Computed values

Within PBEsol, Ba2BiSbO6 (Cm) (2 + 2 superlattice) is found to have a hole effective mass m_h* harmonically averaged over directions of 1.030 m₀. Within PBEsol, AsSbSiZn (C2, No. 5) (superlattice with 3/3 periodicity) is found to have a hole effective mass m_h* harmonically averaged over directions of 0.233 m₀. LiCa2CuO4 (P4/mmm) was studied in r2SCAN, where its hole effective mass m_h* harmonically averaged over directions equals 0.947 m₀. Within PBEsol+D3, Na2O3Si (Cmc2_1, No. 36) (remark: doubtful) is found to have a hole effective mass m_h* harmonically averaged over directions of 3.227 m₀. AsGeMgSb (I2_12_12_1, No. 24) (superlattice with 1/1 periodicity) was studied in SG4 (remark: doubtful: the gap is so narrow that the bands may be inverted), where its hole effective mass m_h* harmonically averaged over directions equals 0.070 m₀. Within HSE06, MgMnO8W2 (P2, No. 3) (superlattice with 1/1 periodicity) (remark: not the ground state; doubtful) is found to have a hole effective mass m_h* harmonically averaged over directions of 2.225 m₀. Hg2MgSSe4TeZn3 (Cm, No. 8) (superlattice with 2/2 periodicity) was studied in r2SCAN, where its hole effective mass m_h* harmonically averaged over directions equals 0.286 m₀. Within GLLB-SC, BrClNP (Cm, No. 8) (superlattice with 2/2 periodicity) is found to have a hole effective mass m_h* harmonically averaged over directions of 3.523 m₀. Within PBEsol, delafossite AlCuO2 (R-3m, No. 166) (remark: doubtful) is found to have a hole effective mass m_h* harmonically averaged over directions of 2.109 m₀. In the lab, AlCuO2 (R-3m) shows a hole mass of 0.6 m_e (delafossite 3R, single crystal, in the basal plane, 300 K, ARPES). Within r2SCAN+D4, MgSiAsP (I212121) (1 + 1 superlattice) is found to have a hole effective mass m_h* harmonically averaged over directions of 0.319 m₀. Pt3Rb2S4 (Fmmm, No. 69) was studied in optB88-vdW, where its hole effective mass m_h* harmonically averaged over directions equals 0.916 m₀. Within HSE06, Ir2SSeSn2 (P-1, No. 2) (superlattice with 4/4 periodicity) is found to have a hole effective mass m_h* harmonically averaged over directions of 0.337 m₀. Within PBEsol, YTaO4 (Cmc21) is found to have a hole effective mass m_h* harmonically averaged over directions of 2.096 m₀. CsKAu2Cl8 (C2) (1 + 1 superlattice) was studied in r2SCAN (remark: doubtful), where its hole effective mass m_h* harmonically averaged over directions equals 3.439 m₀. PbS3Th (P2_1/m, No. 11) was studied in r2SCAN, where its hole effective mass m_h* harmonically averaged over directions equals 0.585 m₀. C2GaInO2Y2 (P3m1, No. 156) (superlattice with 1/1 periodicity) was studied in SCAN, where its hole effective mass m_h* harmonically averaged over directions equals 0.564 m₀.